CrB-type YbSi (Cmcm) by r2SCAN -> calculated electronic band gap 0.00 eV
Bi$_2$Sb$_2$Te$_3$Se$_3$ (R3m) by r²SCAN+D4 -> calculated electronic band gap 0.44 eV
Bi$_2$GeS$_4$ (R3m) by HSE06 -> calculated electronic band gap 0.59 eV
BiSbO$_4$ (P2$_1$/c) by HSE06 -> calculated electronic band gap 4.12 eV
magnesium nickel sulfide MgNi$_7$S$_{16}$ (R$\bar{3}$) by HSE06 -> calculated electronic band gap 2.26 eV
strontium magnesium zinc selenide SrMg$_3$Zn$_{12}$Se$_{16}$ (I$\bar{4}$m2) by r²SCANh -> calculated electronic band gap 2.61 eV
Mg$_3$Al$_9$O$_{15}$N (Pm) by HSE06 -> calculated electronic band gap 5.83 eV
sodium lithium antimonide NaLi$_2$Sb (Fm$\bar{3}$m) by an optimally tuned hybrid with spin-orbit coupling -> calculated electronic band gap 1.44 eV
hafnium ruthenium antimonide Hf$_6$RuSb$_2$ (P$\bar{6}$2m) by r2SCAN -> calculated electronic band gap 0.00 eV
alpha-BaZn2As2 (Pnma) by HSE06 -> calculated electronic band gap 0.78 eV; vs expt.: BaZn2As2 (tetragonal ThCr2Si2-type (beta), I4/mmm): band gap = 0.23 eV (ceramic, four-probe dc conductivity)
strontium magnesium phosphide Sr$_2$Mg$_2$P$_3$ (C2/m) by r²SCAN+rVV10 -> calculated electronic band gap 0.73 eV
manganese scandium indium selenide MnSc$_7$In$_8$Se$_{16}$ (C2/m) by HSEsol -> calculated electronic band gap 0.00 eV
zirconium tantalum carbide ZrTa$_2$C$_2$ (P$\bar{3}$m1) by r2SCAN -> calculated electronic band gap 0.00 eV
ZnNiSi$_2$O$_6$ (C2/c) by HSE06 -> calculated electronic band gap 5.28 eV
Ge2TeSe (R-3m) by G0W0 with spin-orbit coupling -> calculated electronic band gap 0.36 eV
lithium zinc arsenide LiZnAs (P4/nmm) by HSE06 -> calculated electronic band gap 1.44 eV; vs expt.: LiZnAs (F-43m): band gap = 1.51 eV